Computed values

Ag1 Al1 Cu1 Ni1 [F-43m] / SevenNet-0 (machine-learned potential) / elastic constant C11 133.0 GPa / elastic constant C12 133.2 GPa / elastic constant C44 48.71 GPa
spinel CdIn2O4 [Fd-3m] / LAK / mean electron effective mass 0.21 m_e
fcc In / PBEsol / volume 25 Å³/atom; vs experimental value: In (I4/mmm): volume 25.49 Å³/atom (diffraction)
N4 O1 S1 Ti4 [Cm] / PBE / lattice constant a 5.966 Å / lattice constant b 10.66 Å / lattice constant c 5.392 Å / density 2.862 g/cm³ / mean distance to the nearest neighbour 1.921 Å / β of the conventional cell 91.07 °
Al1 La2 Ru1 S6 [P4/mmm] / MACE-MPA-0 (machine-learned potential) / lowest optical phonon at the zone centre (negative if imaginary) -171.6 cm⁻¹
I2 Ni1 [R-3m], 3 GPa / rev-vdW-DF2 / volume 26 Å³/atom
Sc2PbHfO6 [R-3], at 3 GPa / r2SCAN+SOC / computed band gap 3.2 eV
Ba1 O6 Ti3 [P4/mmm] / PBEsol / net magnetic moment 0.2 μB/atom
Cd4 S3 Se3 Zn2 [P-3m1] / PBE / formation energy -0.4 eV/atom
spinel LiTi2O4, -1.5% isotropic strain within the (001) plane / AM05 / density of states within about 0.4 eV of the Fermi level 0.329 states/eV per atom
Fe1 Ni1 [P4/nmm], -2% isotropic strain within the (110) plane / PET-OMat-S (machine-learned potential) / energy relative to the unstrained cell 3.394 meV/atom / mean in-plane stress, positive in tension -2.663 GPa
Ge1 Pd1 Pt1 Si1 [Pmn2_1], [001] axis strained uniaxially by +2% / SevenNet-0 (machine-learned potential) / volume 16 Å³/atom